DFT results

Hf$_{3}$SSe$_{5}$ (P3m1), neutral sulfur vacancy (V$_{\mathrm{S}}$), 63 atoms per supercell by PBE+D3(BJ) → mean outward shift of the defect site's first shell of neighbours 0.354 Å, largest shift of a host atom 0.357 Å
SnSiO$_{4}$ (Cmmm), neutral native oxygen interstitial (O$_{\mathrm{i}}$), 24-atom host supercell, chemical potentials taken from the elemental phases by DFT (PBEsol) (remark: doubtful: it includes the strain energy of another functional's geometry) → formation energy 1.52 eV
NiCu3 (C2/m), (010) surface, 5.0 Å film by DFT-LDA (remark: doubtful) → density of states within about 0.2 eV of the Fermi level 0.546 states/eV per atom
CdCl2 (R-3m), sheet, 1 layer by PBE0@PBE → calculated band gap 6.03 eV; vs experiment: bulk CdCl2 (R-3m): band gap = 6.4 eV (single crystal, near-normal-incidence reflectance)
NaSbTe2 (P3m1), (11-20) surface, 15.6 Å film by r2SCAN meta-GGA (remark: doubtful: the cells may differ in a second way, such as a distortion that only some of them made, so their differences needn't come from the stated change) → electron affinity 4.17 eV
AlCo$_{3}$ (Pm-3m) by PET-OMat-S (machine-learned potential) → formation energy -0.18 eV/atom
MgZn$_{2}$O$_{3}$ (Cm) by AM05 → formation energy -1.80 eV/atom
In$_{2}$PSb (R3m) by PET-OMAD-S (machine-learned potential) → shear modulus (Hill average) 21.45 GPa, Young's modulus (Hill average) 56.28 GPa, elastic constant C11 81.71 GPa, elastic constant C12 32.84 GPa, elastic constant C13 31.85 GPa, elastic constant C33 93.13 GPa
SnGeSSe (P2$_{1}$/m), two-dimensional crystal, 1L by DFT-LDA → electron affinity 4.26 eV
Mo$_{4}$SSe$_{7}$ (P3m1), neutral molybdenum vacancy (V$_{\mathrm{Mo}}$) (site 2 of 4), 36 atoms per supercell by DFT-LDA (remark: doubtful: the moment doesn't fit the electron count, so bands are partly filled on this k-mesh) → net spin moment of the cell 0.625 μB, largest spin moment on one atom 0.134 μB
ScAlN2 (P3m1), neutral Al interstitial, 36-atom cell by DFT (PBEsol) (remark: doubtful) → net spin moment of the cell 1 μB
Sr$_{2}$HfSnO$_{6}$ (I4/m), lead replacing tin (Pb$_{\mathrm{Sn}}$), substitution level 1/4 by DFT-LDA → substitution energy 3.12 eV
L11 PtCu, (11-20) slab, 6.8 Å thick film by DFT (PBE) → mean distance to the nearest neighbour 2.595 Å, distance between the film's outermost nuclei 5.263 Å, shortest distance between two atoms 2.578 Å
cubic KBH4 (F-43m), (110) surface, 9.5 Å film by r2SCAN meta-GGA → calculated band gap 6.10 eV
W$_{2}$MoSi$_{6}$ (C2/m), (100) slab, 11.7 Å thick film by WC → density of states within about 0.2 eV of the Fermi level 0.403 states/eV per atom
V$_{2}$Si$_{3}$C$_{5}$ (P3m1), neutral antisite carbon on the silicon sublattice (C$_{\mathrm{Si}}$) (site 2 of 3), 40 atoms per supercell by DFT (PBE) → density of states within about 0.4 eV of the Fermi level 0.384 states/eV per atom, spin polarisation near the Fermi level 9.05 %, net spin moment of the cell 1.379 μB, largest spin moment on one atom 0.204 μB